Computed values

Within DFT-LDA, SnGe4S3Te2 in R3m (remark: doubtful: it includes the strain energy of another functional's geometry) is found to have an E_f of -0.21 eV per atom.

WMoO4 in P-421m was studied in DFT (PBE) (remark: doubtful: it includes the strain energy of another functional's geometry), where its E_f equals -1.91 eV per atom.

the strontium lead manganese oxide Sr2PbMnO6 in P-3m1 was studied in DFT (PBEsol) (remark: not the ground state), where its E_f equals -1.92 eV per atom.

LuSeF in R-3m was studied in SevenNet-l3i5 (machine-learned potential), where its E_f equals -2.84 eV per atom.

Within LAK, the ruthenium boride Ru2B3 in P6_3/mmc (remark: doubtful: it includes the strain energy of another functional's geometry) is found to have an E_f of -0.30 eV per atom.

the calcium cadmium zinc oxide CaCd2ZnO4 in P3m1 was studied in SevenNet-l3i5 (machine-learned potential), where its E_f equals -1.53 eV per atom.

Measurements on Pt3Sc (Pm-3m) find a formation enthalpy of -380 kJ/mol. L12 Pt3Sc in Pm-3m was studied in DFT (PBE), where its E_f equals -1.04 eV per atom.

intermetallic CaZrPd2Pb in Cmmm was studied in DFT (PBEsol), where its E_f equals -0.60 eV per atom.

the lanthanum yttrium aluminum oxide LaYAl2O6 in P4/mmm was studied in DFT (PBEsol) (remark: doubtful: it includes the strain energy of another functional's geometry), where its E_f equals -3.30 eV per atom.

TaSi3C2Ge2 in P3m1 was studied in MACE-MPA-0 (machine-learned potential), where its E_f equals 0.12 eV per atom.

the aluminum indium arsenide Al5InAs6 in P31m was studied in r2SCAN meta-GGA, where its E_f equals -0.58 eV per atom.

Within LAK, Cd6S5Se in P3m1 (remark: doubtful: it includes the strain energy of another functional's geometry) is found to have an E_f of -0.92 eV per atom.